{"compound": "terbium nickel arsenide TbNi3As2", "space_group": "C2/m, monoclinic", "method": "r2SCAN meta-GGA", "ρ [g/cc]": 9.12, "energy above the lowest-energy combination of other phases [meV per atom]": 4, "N(EF) [per eV per atom]": 0.49}
{"compound": "Fe2Pd6Cu intermetallic", "space_group": "Fmmm, orthorhombic", "system": "(010)-oriented surface", "method": "BEEF-vdW, on RPBE's structures", "E_ads of OH (BEEF-vdW) [eV]": 0.49}
{"compound": "scandium titanium oxide Sc2TiO5", "space_group": "Cmcm, orthorhombic", "method": "r2SCAN meta-GGA", "average volume per atom [Å3/atom]": 12}
{"compound": "magnesium indium gallium telluride MgInGaTe4", "space_group": "I-4, tetragonal", "method": "HSE06 hybrid DFT", "calculated minimum direct band gap [eV]": 2.13, "calculated band gap in the presence of spin-orbit coupling [eV]": 1.84}
{"compound": "TmAlO3 perovskite", "method": "r2SCAN meta-GGA", "modulus of rigidity [GPa]": 131, "Young's modulus (Y) [GPa]": 328}
{"compound": "ordered ZnTe0.75Se0.25", "space_group": "P-43m, cubic", "system": "Tl_Zn center", "method": "the study of a defect (r²SCAN+rVV10, along one configuration coordinate)", "defect luminescence FWHM at 300 K [eV]": 0.31, "defect Huang-Rhys factor S": 19.9}
{"compound": "beryllium hafnium telluride BeHfTe", "space_group": "Cmcm, orthorhombic", "method": "r²SCAN+rVV10", "crystal elongation from the Wulff construction": 1.08, "flatness of the Wulff polyhedron": 5.62, "Wulff area ratio A_{hkl}/A_total for the dominant form [%]": 74, "weighted surface energy γ̄ (Wulff shape) [J m⁻²]": 0.51, "formation energy of a 5 nm nanoparticle [eV atom⁻¹]": -0.532, "equilibrium crystal shape (ECS) sphericity Ψ": 0.58}
{"compound": "YRh3In2", "space_group": "P-3m1", "method": "r2SCAN meta-GGA", "crystal elongation from the Wulff construction": 1, "flatness of the Wulff polyhedron": 1.018, "weighted surface energy γ̄ (Wulff shape) [J m⁻²]": 1.33, "formation energy of a 5 nm nanoparticle [eV atom⁻¹]": -0.524, "equilibrium crystal shape (ECS) sphericity Ψ": 0.91}
{"compound": "rubidium cadmium gold sulfide RbCdAuS2", "space_group": "Pcca, orthorhombic", "method": "r2SCAN meta-GGA", "average volume per atom [Å3/atom]": 28, "expt.": "volume = 27.03 Å³/atom (diffraction)"}
{"compound": "Be", "space_group": "P63/mmc", "method": "r²SCAN+rVV10", "heat of formation [eV atom⁻¹]": 0.0}
{"compound": "magnesium zinc telluride Mg2ZnTe3", "space_group": "Cc, monoclinic", "system": "O_i center", "method": "r²SCAN+rVV10", "interstitial oxygen binding energy [eV]": 1.43, "change in cell volume induced by one extra oxygen atom [Å³]": 4.7, "difference in total cell magnetic moment (with minus without one interstitial O atom) [Bohr magnetons]": 0.00}
{"compound": "Nd2MnRhO6", "space_group": "P21/c", "method": "r2SCAN meta-GGA", "remark": "4f moments left out", "magnetic moment per atom [μB per atom]": 0.0}
{"compound": "ScZr4N5", "space_group": "I4/m", "system": "neutral N vacancy, N-rich", "method": "r2SCAN meta-GGA", "formation energy [eV]": 3.8}
{"compound": "Y2CoGa8", "space_group": "P4/mmm", "system": "(001) surface, no spin", "method": "r2SCAN meta-GGA", "surface formation energy [J m⁻²]": 0.8}
{"compound": "Ge2 Mn1 Se4", "space_group": "P-1, triclinic", "method": "HSE06 hybrid DFT", "calculated energy band gap [eV]": 1.1}
{"compound": "titanium tantalum carbide TiTa3C4", "space_group": "Cmmm, orthorhombic", "method": "r2SCAN meta-GGA", "ρ [g/cc]": 12.19, "energy above the lowest-energy combination of other phases [meV per atom]": 5, "E_coh per atom [eV atom⁻¹]": 8.15, "N(EF) [per eV per atom]": 0.30}